Task: estimate the LDA result for PbHgSn₂SeS₃ (Cm, monoclinic) (remark: doubtful: it includes the strain energy of another functional's geometry).
Answer: formation energy -0.43 eV per atom

Q: What does r2SCAN give for Gd₂CN₂O₂ (P3̄m1, trigonal)?
A: The formation energy is -2.33 eV per atom.

Task: estimate the SCAN result for NiRh₂Al₃ (P3̄m1, trigonal) (remark: doubtful: it includes the strain energy of another functional's geometry).
Answer: formation energy -1.09 eV per atom

When MnTe (P63/mmc) is measured, the formation enthalpy is -109 kJ/mol (at 298 K, from electromotive forces at 300–450 K).
Task: estimate the SevenNet-l3i5 (machine-learned potential) result for MnTe (P63/mmc) (remark: not the ground state).
Answer: formation energy -0.13 eV per atom

Q: What does PET-OMat-S (machine-learned potential) give for MnAu₆Ag₂ (C2/m, monoclinic)?
A: The formation energy is -0.09 eV per atom.

Task: estimate the rVV10 result for BaCuTe₂ (P4/nmm, tetragonal) (remark: doubtful: it includes the strain energy of another functional's geometry).
Answer: formation energy -0.90 eV per atom

Q: What does PET-MAD-S 1.6 (machine-learned potential) give for Zn₂CdPb₄STe₆ (Cm, monoclinic)?
A: The formation energy is -0.47 eV per atom.

Task: estimate the r2SCAN result for Cs₃K₂AuAs₂ (R3̄m, rhombohedral).
Answer: formation energy -0.56 eV per atom

Task: estimate the HSE06 result for CoAlSn (I4mm, tetragonal) (remark: doubtful: it includes the strain energy of another functional's geometry).
Answer: formation energy 0.21 eV per atom

Q: What does HSE06 give for Pt₄In (Imma, orthorhombic)?
A: The formation energy is -0.37 eV per atom.

Task: estimate the PBEsol result for NaMgAsI₆ (P312, trigonal).
Answer: formation energy -0.90 eV per atom

When Ta2O5 (β) is measured, the formation enthalpy is -489 kcal/mol (powder, 298.15 K, combustion bomb calorimetry).
Q: What does TPSS give for Ta₂O₅ (I4/mmm, tetragonal)?
A: The formation energy is -2.69 eV per atom.

Task: estimate the LDA result for Y₄InGaN₂ (P6̄m2, hexagonal) (remark: doubtful: it includes the strain energy of another functional's geometry).
Answer: formation energy -1.24 eV per atom

Task: estimate the SevenNet-0 (machine-learned potential) result for Sr₂LuRuO₆ (P4/mmm, tetragonal) (remark: not the ground state).
Answer: formation energy -2.36 eV per atom

Task: estimate the r2SCAN result for Sc4RhCu2Ga (R-3m).
Answer: formation energy -0.60 eV per atom

Experimentally, GeTe (R3m) has a formation enthalpy of -7.8 kcal/mol (298 K).
Q: What does r2SCAN give for beta-GeTe?
A: The formation energy is 0.00 eV per atom.